Computed values

RPBE run on Cr2(SO4)3 [R-3] finished: spin moment of Cr = 2.43 μB
LDA run on Cr5Si3 [I4/mcm] finished: spin moment of Cr = 0.00 μB, spin moment of Si = 0.00 μB
HSE06 run on CrB [Cmcm] finished: spin moment of Cr = 1.30 μB
OFR2 run on TlCr5Se8 [C2/m] finished: spin moment of Cr = 2.69 μB
r²SCAN0 run on magnesiochromite (MgCr2O4) finished: spin moment of Cr = 2.47 μB [experiment: ordered moment 2.2 μB (spinel, for Cr)]
r2SCAN run on Cr3B4 [Immm] finished: spin moment of Cr = 1.48 μB
PBE+U run on Sr3Cr2O8 [R-3m] finished: spin moment of Cr = 0.78 μB
PBE run on CrOCl [Pmmn] finished: spin moment of Cr = 2.37 μB